Calculated properties

- Zn2GaAl3O8 in R-3m: r2SCAN volume per atom 9.7 Å³ per atom
- rock-salt ScN in Fm-3m, -2.25% biaxial strain in the (001) plane: PET-MAD-S 1.6 (machine-learned potential) volume per atom 10.8 Å³ per atom; vs observed: unstrained ScN (Fm-3m): volume 10.94 Å³/atom (diffraction)
- antiperovskite MgCNi3: r2SCAN volume per atom 10.8 Å³ per atom
- monoclinic CoPtNi2Si4 (cobalt platinum nickel silicide) in Pm, No. 6: SevenNet-0 (machine-learned potential) volume per atom 12.8 Å³ per atom
- cubic nonacobalt octasulfide in Fm-3m, No. 225, +2% biaxial strain parallel to (001): PET-OMAD-S (machine-learned potential) volume per atom 13.5 Å³ per atom; vs observed: unstrained Co9S8 (Fm-3m): volume 14.39 Å³/atom (diffraction)
- NaLaPb2O6 in Amm2: MACE-MPA-0 (machine-learned potential) volume per atom 15.6 Å³ per atom
- tetragonal intermetallic TaGa3 in I4/mmm, No. 139: PBE volume per atom 16.1 Å³ per atom; vs observed: volume 16.05 Å³/atom (diffraction)
- HfO2 in Pca21: r2SCAN volume per atom 11.0 Å³ per atom; vs observed: HfO2 (P21/c): volume 11.53 Å³/atom (diffraction)
- tetragonal Ge2ZrSiO6 in P4/mmm, No. 123: SevenNet-l3i5 (machine-learned potential) volume per atom 12.1 Å³ per atom
- γ-TiCu in P4/nmm, at 6 GPa: r2SCAN volume per atom 13.6 Å³ per atom; vs observed: TiCu (P4/nmm) at ambient pressure: volume 14.22 Å³/atom (diffraction)
- tetragonal Zn3S2Se in I-4m2, No. 119: LAK volume per atom 21.4 Å³ per atom
- cubic Mo2Cr21C6 (molybdenum chromium carbide) in Fm-3m, No. 225: PBE volume per atom 10.3 Å³ per atom
- ilmenite-type magnesium metastannate, R-3-ordered, unlike-pair fraction 25%: MACE-MPA-0 (machine-learned potential) volume per atom 11.7 Å³ per atom
- orthorhombic intermetallic MgAl in Imma, No. 74: EAM (force field) volume per atom 19.2 Å³ per atom
- Sn2WSiO8 in R3m: r2SCAN volume per atom 26.5 Å³ per atom
- tetragonal ReSO6 in I4/mmm, No. 139, at 7.5 GPa: PBEsol volume per atom 10.6 Å³ per atom
- Zr4Al2CN in P-3m1: PBEsol volume per atom 16.6 Å³ per atom
- rhombohedral Co3Ni2Si10 (cobalt nickel silicide) in R-3m, No. 166: GFN1-xTB (tight binding) volume per atom 14.1 Å³ per atom
- orthorhombic intermetallic Gd2Ir3Al9 in Cmcm, No. 63: PBE+U volume per atom 17.0 Å³ per atom
- orthorhombic TiSi2O6 in C222, No. 21: MACE-MPA-0+D3(BJ) (machine-learned potential) volume per atom 15.7 Å³ per atom
- MgScGaO4 in R3m: optB86b-vdW volume per atom 11.4 Å³ per atom
- trigonal Zr2SSeTe2 in P3m1, No. 156: optB88-vdW volume per atom 27.6 Å³ per atom
- WMoGe2Si2 in Cm, +2.4% biaxial strain in the (010) plane: SCAN volume per atom 14.6 Å³ per atom
- lime (CaO): rSCAN volume per atom 13.8 Å³ per atom; vs observed: volume 13.97 Å³/atom (293 K, diffraction)
- Sc2InN3 in P4/mmm: MACE-MPA-0 (machine-learned potential) volume per atom 12.0 Å³ per atom
- cubic ZnMn2Se4 (zinc manganese selenide) in Fd-3m, No. 227: MACE-MPA-0 (machine-learned potential) volume per atom 21.8 Å³ per atom
- monoclinic SnPtSe4 (tin platinum selenide) in P2/m, No. 10: rev-vdW-DF2 volume per atom 23.3 Å³ per atom
- BiCuSeO in P4/nmm, at 10 GPa: r2SCAN volume per atom 15.8 Å³ per atom
- ScB7N8 in Imm2: r2SCAN+D3(BJ) volume per atom 9.7 Å³ per atom
- body-centered cubic tungsten: PET-OMAD-S (machine-learned potential) volume per atom 15.7 Å³ per atom; vs observed: volume 15.85 Å³/atom (298 K, diffraction)
- hexagonal close-packed nickel: LDA volume per atom 10.1 Å³ per atom; vs observed: Ni (Fm-3m): volume 10.94 Å³/atom (diffraction)
- Ti4Al2CN in P-3m1, +0.75% biaxial strain in the (0001) plane: PBEsol volume per atom 13.4 Å³ per atom